When BeICl (Pbam) is calculated with HSE, the calculated direct band gap is 5.91 eV. When Ag5Hg4P8Cl5 (C2/m, #12) is calculated with HSE, the calculated direct band gap is 2.23 eV. As measured, LiInTe2 (I-42d) has a band gap of 1.5 eV (tetragonal, direct). We ran HSE on chalcopyrite LiInTe2 (I-42d) and found that its calculated direct band gap is 2.31 eV. When Li4BN2(N3) (Cmmm, #65) is calculated with HSE, the calculated direct band gap is 3.42 eV, the density is 1.45 g/cm^3 and the energy above the lowest-energy combination of other phases is 56 meV per atom. We ran GGA-PBE on Na2ZnSi5 (I-42d, #122) and found that its calculated direct band gap is 0.95 eV. When LiAlO2 (I41/amd) is measured, the density is 3.51 g/cm³ (δ). When LiAlO2 (I41/amd) is calculated with HSE, the calculated direct band gap is 8.37 eV and the density is 3.54 g/cm^3. We ran HSE on Ba2B3S6F (P-6, #174) and found that its calculated direct band gap is 3.97 eV and its density is 2.58 g/cm^3. In experiments on Sr2MgWO6 (I4/m), the band gap is 3.6 eV (powder, diffuse reflectance). We ran HSE on double perovskite Sr2MgWO6 (I4/m, #87) and found that its calculated direct band gap is 4.50 eV. We ran HSE on CsSrBr3 (Pnma, #62) and found that its calculated direct band gap is 5.80 eV. When CdSnO3 (R-3) is measured, the band gap is 3.07 eV (ilmenite). We ran HSE on ilmenite-type CdSnO3 and found that its calculated direct band gap is 2.92 eV. Experiment gives NbO2F (alloy, Pm-3m) a band gap of 3.29 eV (UV-vis diffuse reflectance). We ran HSE on NbO2F (Pma2, #28) and found that its calculated direct band gap is 3.65 eV. We ran HSE on CsSiH3 (R3m) and found that its calculated direct band gap is 3.47 eV. When strontium fluorapatite (Sr5(PO4)3F) is calculated with HSE, the calculated direct band gap is 7.15 eV. When Li4SrTeS2 (R-3m, #166) is calculated with HSE, the calculated direct band gap is 3.43 eV, the density is 3.04 g/cm^3 and the energy above the lowest-energy combination of other phases is 53 meV per atom. Experiment gives CdTiO3 (R-3) a band gap of 4.0 eV (film, 151.04 nm, UV-Vis transmission). We ran HSE on ilmenite CdTiO3 (R-3) and found that its calculated direct band gap is 4.77 eV. When Rb3SnBiH2 (R3m, #160) is calculated with HSE, the calculated direct band gap is 0.97 eV.